Li6CoCl8 Suzuki phase: calculated and measured properties

Volume. In the lab it is 17.99 Å³/atom (diffraction). Calculations give 17.85 Å³/atom with r2SCAN+U, 18.16 Å³/atom with PET-OMat-S (machine-learned potential), 18.12 Å³/atom with PBE, 16.34 Å³/atom with LDA, 18.49 Å³/atom with MACE-MPA-0 (machine-learned potential), 17.78 Å³/atom with r²SCAN, 17.36 Å³/atom with PBEsol and 18.25 Å³/atom with SevenNet-0 (machine-learned potential).

Lattice constant a. In the lab it is 10.258 Å (diffraction) and 10.275 Å (powder, X-ray diffraction). Calculations give 10.14 Å with PBEsol and 10.28 Å with PBE.